PET-OMAD-S (machine-learned potential) predicts that Sr5Mg3Ge4 in P-43m has a mean atomic volume of 30.3 Å³/atom.

PET-MAD-S 1.6+D3(BJ) (machine-learned potential) gives GeSiCSn in Cc (at 10 GPa) a mean atomic volume of 16.3 Å³/atom.

PET-OMAD-S (machine-learned potential) gives ScPdSn in F-43m, No. 216 a mean atomic volume of 21.1 Å³/atom.

MACE-MPA-0 (machine-learned potential) predicts that MgCdO2 in Pmmn has a mean atomic volume of 11.7 Å³/atom.

r2SCAN+D4+SOC predicts that RbLiZnS2 in C2/c, No. 15 has a mean atomic volume of 22.0 Å³/atom.

PET-OMat-S (machine-learned potential) predicts that V2W in I4/mmm has a mean atomic volume of 14.3 Å³/atom.

MACE-MPA-0 (machine-learned potential) predicts that Sc2PbSnO6 in R3 has a mean atomic volume of 13.5 Å³/atom.

r²SCAN gives MoIr2 in Cmcm a mean atomic volume of 14.5 Å³/atom.

r²SCAN predicts that LuInC3N6 in R3, No. 146 has a mean atomic volume of 14.6 Å³/atom.

HSE06 gives CaLaAuZn in F-43m, No. 216 a mean atomic volume of 25.7 Å³/atom.

OFR2 gives HfRh2Al in Fm-3m a mean atomic volume of 15.1 Å³/atom.

MACE-MPA-0+D3(BJ) (machine-learned potential) gives C2HgN2S2 in P2_1/c, No. 14 a mean atomic volume of 19.3 Å³/atom. Measurements on C2HgN2S2 (C2/m) find a volume of 20.12 Å³/atom (diffraction).

rVV10 predicts that MoSnPt2Se8 in P2/m has a mean atomic volume of 23.3 Å³/atom.

HSE06 gives KLaBaF6 in P3, No. 143 a mean atomic volume of 16.7 Å³/atom.

r²SCAN predicts that CsCuS in P6_3/mmc, No. 194 has a mean atomic volume of 25.4 Å³/atom.

r2SCAN+D3(BJ) predicts that HfZrSnS6 in Cm, No. 8 (+1% biaxial strain in the (001) plane) has a mean atomic volume of 23.2 Å³/atom.

rSCAN gives Nb3Pd in Pm-3n, No. 223 a mean atomic volume of 17.2 Å³/atom.

PBEsol predicts that hexagonal cadmium telluride has a mean atomic volume of 34.4 Å³/atom. Experimentally, CdTe (F-43m) has a volume of 34.01 Å³/atom (diffraction).

PBEsol gives Cs2AuI in R3m, No. 160 a mean atomic volume of 49.8 Å³/atom.

LDA predicts that B2 CoGa has a mean atomic volume of 11.1 Å³/atom. In experiments on CoGa (Pm-3m), the volume is 11.92 Å³/atom (diffraction).

LDA+U predicts that Ni2GeO6 in C2/m, No. 12 has a mean atomic volume of 9.6 Å³/atom.

HSE06 predicts that ordered In0.25Al0.75Sb0.5As0.5 in R3m, No. 160 has a mean atomic volume of 27.4 Å³/atom.

r²SCAN gives Al3NP2 in P6_3mc, No. 186 a mean atomic volume of 16.9 Å³/atom.

LDA predicts that ordered Sn0.375Si0.625 in R3m, No. 160 has a mean atomic volume of 24.2 Å³/atom.